## lanthanum uranium oxide (La₂U₂O₉) (space group P3̄m1)
PBEsol results
ΔHf: -3.3 eV atom⁻¹

## LaNi2P4 (space group I4/mmm)
r2SCAN results
magnetic moment: 0.0 μB per atom

## lead fluoride (PbF₃) (space group R3̄m)
r2SCAN+rVV10 results
magnetic moment: 0.0 μB per atom

## tungsten chromium manganese boride (WCr₂MnB₄) (space group Imm2)
PBE results
rigidity modulus: 201 GPa
tensile modulus: 493 GPa

## PI3 (space group P63)
HSE06 results
calculated Eg (direct): 2.82 eV

## AgTaO3 (space group R-3c)
r2SCAN results
mean atomic volume: 12 Å³/atom
measured: AgTaO3 (R3c): volume 12.10 Å³/atom (diffraction)

## zirconium nickel antimonide (Zr₅NiSb₃) (space group P6₃/mcm)
r2SCAN results
ΔHf: -0.8 eV atom⁻¹

## Mg3CrS4 (space group I4/mcm)
HSE06 results
magnetic moment: 0.0 μB per atom

## NbVO₃(OH) (space group Cc)
r2SCAN+rVV10 results
mass density: 5.00 g/cm^3
crystal binding energy relative to isolated atoms: 6.05 eV atom⁻¹

## copper vanadium oxide (Cu₃VO₄) (space group I4̄2m)
HSE06 results
ΔHf: -1.3 eV atom⁻¹

## Cs4PbMnSe4 (space group I222)
PBE results
mass density: 4.45 g/cm^3
crystal binding energy relative to isolated atoms: 2.94 eV atom⁻¹

## Ca2WPN5 (space group Cc)
r2SCAN results
mean atomic volume: 16 Å³/atom

## rocksalt CsF (space group Fm3̄m)
r2SCAN results
magnetic moment: 0.0 μB per atom

## Sb₄Si₃S₁₂ (space group R3)
r2SCAN results
magnetic moment: 0.0 μB per atom

## CoFeS4 (space group P21/c)
r2SCAN results
mass density: 4.94 g/cm^3
ΔE vs. competing phases: 20 meV/atom
crystal binding energy relative to isolated atoms: 4.00 eV atom⁻¹
Fermi-level density of states: 0.25 per eV per atom

## rhombohedral La₂NiMnO₆, start: HSE06
DFT (HSE06) results
HSE06 starting-point band gap for G0W0: 2.76 eV

## thorium carbide (Th₇C₅) (space group Immm)
r2SCAN results
ΔHf: -0.3 eV atom⁻¹

## cubic CsPbBr₃ (space group Pm3̄m)
r2SCAN with spin-orbit coupling results
ΔE_valley (VBM, r2SCAN): 0.000 meV

## cesium tantalum telluride (CsTaTe₂) (space group P2₁/m)
r2SCAN results
magnetic moment: 0.0 μB per atom

## WSbO₅F (space group Imma)
r2SCAN results
calculated Eg (direct): 3.01 eV

## lanthanum osmium aluminum carbide (LaOs₂Al₂C) (space group P4/mmm)
r2SCAN results
calculated electronic band gap: 0.0 eV

## Mn-Co-Ni compound Mn₂CoNi (space group Fm3̄m)
r2SCAN results
bulk elastic modulus: 183 GPa

## AgBiSe2 (space group P3m1)
r2SCAN+rVV10 results
mass density: 7.24 g/cm^3
ΔE vs. competing phases: 33 meV/atom
crystal binding energy relative to isolated atoms: 3.08 eV atom⁻¹
measured: AgBiSe2 (room-temperature phase, hexagonal, P-3m1): density 7.94 g/cm³ (298 K, X-ray)

## Ni3Fe3Se8 (space group R-3m)
r2SCAN results
mass density: 5.99 g/cm^3
crystal binding energy relative to isolated atoms: 3.81 eV atom⁻¹
Fermi-level density of states: 0.35 per eV per atom

## Ba(SCN)Cl (space group P2₁/m)
r2SCAN results
ΔHf: -1.3 eV atom⁻¹

## manganese tin fluoride (MnSnF₆) (space group Fm3̄m)
r2SCAN+U results
largest local moment: 4.27 Bohr magnetons
net magnetization: 0.00 T
energy of the lowest non-ferromagnetic order relative to the ferromagnetic state: -7.4 meV per magnetic atom

## rubidium chromium chloride (RbCrCl₃) (space group Cmcm)
HSE06 results
mean atomic volume: 28 Å³/atom

## lithium copper tungsten oxide (Li₂CuW₂O₈) (space group P1̄)
r2SCAN results
calculated Eg (direct): 1.51 eV

## Zn3Mn5O12 (space group P1)
PBE results
ΔHf: -1.6 eV atom⁻¹

## Ba₂SiO₄ (space group I4̄2m)
HSE06 results
mean atomic volume: 22 Å³/atom
measured: Ba2SiO4 (Pnma): volume 15.84 Å³/atom (diffraction)

## Li7Sn2 (space group P-3m1)
the RPA on formation and cohesion (on PBEsol's orbitals) results
cohesive energy E_coh from ACFDT-RPA: 2.24 eV atom⁻¹

## La-Mn-Ga compound LaMnGa (space group P4/nmm)
r2SCAN with spin-orbit coupling in second variation results
r2SCAN m_orb at the site with the largest local moment: -0.009 Bohr magnetons